Compound; Symmetry; System; Theory; Remark; Magnetic moment per atom [Bohr magnetons per atom]; lab value
NbMnN; I41md; -; PBEsol; -; 0.00; -
layered Li2MnO3; C2/m; +1.5% uniaxial strain along [100]; PW91; not the ground state; 0.50; -
NbTiO4; P2_1/c; -; WC; -; 0.08; -
FeNi; R-3m; -; WC; -; 1.44; FeNi (alloy, Fm-3m): saturation moment per atom 1.64 μB (magnetic induction)
huntite-type YFe3B4O12; R32; -; r2SCAN; -; 0.25; -
FeCo; Cmm2; -; r2SCAN; -; 2.28; FeCo (phase not stated): saturation moment per atom 2.4 μB (293 K)
MnCu3Li2F8; R-3m; -; PBE+U; -; 0.43; -
Ga2Ir2Ce; I4/mmm; -; revPBE; -; 0.15; -
Mn2NiO3; P-3m1; -; r2SCAN; -; 1.61; -
Na2MnO3; C2/m; -; PBEsol; not the ground state; 0.50; -
cobalt dioxide (CoO2); -; two-dimensional crystal, uniaxial ΔL/L0 = +1.6% along the in-plane direction orthogonal to a shortest lattice vector; PBEsol; -; 0.33; -
1T-iron(II) chloride; P-3m1; -2% isotropic strain within the (0001) plane; rev-vdW-DF2; -; 1.33; unstrained FeCl2 (R-3m): saturation moment per atom 1.467 μB (single crystal, in a saturating field, 4.2 K, saturation magnetisation above the metamagnetic transition)
CoAg; R-3m; in the unit cell of RhCo; PBE; -; 0.80; -
PdNi; P4/mmm; P4/mmm-ordered, unlike-pair fraction 22%; PBEsol; -; 0.45; -
BiFePb2O6; P4/mmm; -; LAK; -; 0.45; -
bcc cobalt; -; -; PBE; -; 1.77; saturation moment per atom 1.41 μB (bcc)